Q: What does DFT (r2SCAN) give for a neutral vacancy on the Ni sublattice in hexagonal perovskite rubidium nickel chloride (cell size N_atoms = 30) (remark: not the ground state)?
A: The mean outward shift of the defect site's first shell of neighbours is 0.166 Å and the largest shift of a host atom is 0.234 Å.

In experiments on InAs (wurtzite, P63mc), the band gap is 0.44 eV (nanostructure, 300 K, polarized photocurrent spectroscopy).
Q: What does HSEsol give for wurtzite indium arsenide (#186) ((0001) biaxial strain, ε∥ = -2%)?
A: The calculated widest gap near the Fermi level is 0.511 eV and the calculated gap between filled and empty levels is 0.511 eV.